Calculated properties

- SnPt<sub>2</sub>SSe<sub>5</sub> (P3m1): rev-vdW-DF2 cell volume per atom 22.0 Å^3/atom
- Au<sub>5</sub>Pd (P4/mmm): r²SCAN+rVV10 cell volume per atom 16.8 Å^3/atom
- CsHgNO3Cl2 (P63/mmc), -0.5% biaxial strain in the (10-10) plane: MACE-MPA-0 (machine-learned potential) cell volume per atom 23.3 Å^3/atom
- titanium diselenide (P6<sub>3</sub>mc), at a pressure of 4 GPa: rev-vdW-DF2 cell volume per atom 20.2 Å^3/atom; vs experimental value: TiSe2 (P-3m1) at ambient pressure: volume = 21.80 Å³/atom (diffraction)
- manganese aluminum boride MAB phase: SevenNet-0 (machine-learned potential) cell volume per atom 9.1 Å^3/atom; vs experimental value: volume = 9.35 Å³/atom (diffraction)
- SiSn (P-3m1), uniaxially strained by -1% along [11-20]: DFT-HSE06 cell volume per atom 26.8 Å^3/atom
- RuCu5Pd3 (Imm2): DFT-PBEsol cell volume per atom 12.8 Å^3/atom
- KBiZr<sub>2</sub>O<sub>6</sub> (R3): DFT-r2SCAN cell volume per atom 14.4 Å^3/atom